fluorite-type radium fluoride by r2SCAN+U -> E_f -4.09 eV per atom
beta-Na₂CuP₂O₇ by r2SCAN+U -> E_f -2.26 eV per atom
FeCrO₃ (No. 161) by r2SCAN -> E_f -2.06 eV per atom
Sr₂PtAgSn₂ (No. 26) by r2SCAN -> E_f -0.72 eV per atom
La₃Sb₂S (No. 164) by r2SCAN -> E_f -1.80 eV per atom
pyrochlore bismuth ruthenate by r2SCAN -> E_f -1.23 eV per atom
NiPd₂ (No. 139) by r2SCAN -> E_f -0.02 eV per atom
A-type scandium oxide by r2SCAN -> E_f -3.73 eV per atom [measured: Sc2O3 (Ia-3): formation enthalpy = -1908.7 kJ/mol (298 K)]
CaPt₂Si₂ (No. 129) by r2SCAN -> E_f -1.01 eV per atom
CoNiGa₂ (No. 225) by r2SCAN -> E_f -0.28 eV per atom
chalcopyrite silver aluminum telluride by r2SCAN -> E_f -0.44 eV per atom
InSn₄Te₅ (No. 166) by r2SCAN -> E_f -0.28 eV per atom
rock-salt lanthanum monotelluride by r2SCAN -> E_f -1.83 eV per atom [measured: formation enthalpy = -279.2 kJ/mol (298 K, Knudsen effusion mass spectrometry)]
Li₄Fe₃Ti₃Sb₂O₁₆ (No. 1) by r2SCAN+U -> E_f -2.29 eV per atom
MgTe₆O₁₃ (No. 148) by r2SCAN -> E_f -1.28 eV per atom [measured: formation enthalpy = -2526 kJ/mol (at 298 K, by acid-solution calorimetry)]
UCu₂P₂ (No. 164) by r2SCAN -> E_f -0.73 eV per atom